{"compound": "TaNb5S6", "space_group": "#162", "system": "(0001) plane strained biaxially by +3%", "method": "DFT-r2SCAN", "remark": "without LO-TO splitting", "top zone-centre optical mode [cm^-1]": 362}
{"compound": "Li2YO6I", "space_group": "#148", "system": "at a pressure of 4 GPa", "method": "WC", "calculated lowest direct band-gap energy E_dir [eV]": 3.228}
{"compound": "SrMgZn2F8", "space_group": "Cmmm", "method": "DFT-r2SCAN", "V/N [A^3/atom]": 13}
{"compound": "InHHfF6", "space_group": "#1", "method": "DFT-PBEsol", "static dielectric constant ε0": 10}
{"compound": "Rb2PdAsP", "space_group": "#11", "system": "+2.4% (001) biaxial strain, out-of-plane dimension fixed", "method": "DD-RSH-CAM", "calculated Eg [eV]": 1.9}
{"compound": "Pb3CdSTe3", "space_group": "#160", "method": "mTASK", "hole effective mass (harmonic mean over directions) [m_0]": 0.351}
{"compound": "Cu2GaAlOSe3", "space_group": "P1", "system": "on the lattice of Cu2InAlOSe3", "method": "SevenNet-0 (machine-learned potential)", "minimum optical phonon frequency ω_min at the Γ point (imaginary modes negative) [cm^-1]": 29.78}
{"compound": "Cd2Hg2ZnSe5", "space_group": "#160", "method": "PET-OMat-S (machine-learned potential)", "minimum optical phonon frequency ω_min at the Γ point (imaginary modes negative) [cm^-1]": 20.07}
{"compound": "Cr3Si-type Nb3Rh", "system": "(001) plane strained biaxially by +1.5%", "method": "DFT-r2SCAN", "minimum optical phonon frequency ω_min at the Γ point (imaginary modes negative) [cm^-1]": 101.3}
{"compound": "Fe4Co2Al3Si3", "space_group": "#44", "method": "DFT (LDA)", "average DOS within approximately ±0.4 eV of the Fermi level [states/eV per atom]": 0.363}
{"compound": "La2HfZrGe2", "space_group": "#71", "method": "DFT-r2SCAN", "average DOS within approximately ±0.2 eV of the Fermi level [states/eV per atom]": 1.243}
{"compound": "Pd3In2", "space_group": "I4/mmm", "method": "PET-OMat-S (machine-learned potential)", "remark": "without LO-TO splitting", "top zone-centre optical mode [cm^-1]": 159}
{"compound": "BaAlInO4", "space_group": "#173", "method": "DFT-r2SCAN", "heat of formation [eV atom⁻¹]": -2.6}
{"compound": "PdCu4", "space_group": "I4/m", "system": "+0.75% uniaxial strain along [001]", "method": "MEAM (force field)", "strain energy per atom [meV per atom]": 0.162, "stress along the uniaxial loading direction (positive for tension) [GPa]": 0.586}
{"compound": "AgBS2", "space_group": "#15", "method": "r²SCAN+rVV10", "effective mass of electrons [m_0]": 0.76}
{"compound": "NaAlAsH", "space_group": "#186", "system": "[11-20] axis strained by +2%, remaining dimensions unchanged", "method": "evGW@r²SCAN", "calculated lowest direct band-gap energy E_dir [eV]": 4.005}
{"compound": "AlB2-type TiB2", "space_group": "#191", "system": "-0.75% strain applied along the [11-20] axis", "method": "DFT-r2SCAN", "average DOS within approximately ±0.2 eV of the Fermi level [states/eV per atom]": 0.130, "strain energy per atom [meV per atom]": 0.989, "stress along the uniaxial loading direction (positive for tension) [GPa]": -5.001}
{"compound": "CsRbAu2Cl2F4", "space_group": "#8", "method": "MGGAC", "remark": "doubtful", "hole effective mass (harmonic mean over directions) [m_0]": 3.214}
{"compound": "Pb2CdSe2Te", "space_group": "P3m1", "method": "BEEF-vdW", "calculated Eg [eV]": 0.5}
{"compound": "Mg2SSe", "space_group": "#122", "system": "-3% (001) biaxial strain, out-of-plane dimension fixed", "method": "DFT-r2SCAN", "strain energy per atom [meV per atom]": 17.36, "average in-plane stress (tensile positive) [GPa]": -4.000}
{"compound": "BaZnO2", "space_group": "#152", "system": "-1.2% strain applied along the [0001] axis", "method": "DFT-PBEsol", "V/N [A^3/atom]": 16, "lab value": "unstrained BaZnO2 (P3121): volume = 16.84 Å³/atom (diffraction)"}
{"compound": "InGaZnO4", "space_group": "#160", "method": "DFT (LDA)", "calculated lowest direct band-gap energy E_dir [eV]": 1.295, "lab value": "InGaZnO4 (R-3m): band gap = 3.27 eV (powder, optical gap)"}
{"compound": "C5Si3", "space_group": "#38", "method": "DFT-r2SCAN", "crystal density [g/cm3]": 3.052, "average nearest-neighbor distance [Å]": 1.747, "a-axis length [Å]": 2.968, "b lattice parameter [Å]": 6.021, "unit-cell parameter c [Å]": 8.789, "average C-site bond length (4 nearest neighbors) [Å]": 1.801}
{"compound": "Ag5Sn", "space_group": "#5", "method": "DFT-r2SCAN", "minimum optical phonon frequency ω_min at the Γ point (imaginary modes negative) [cm^-1]": 63.97}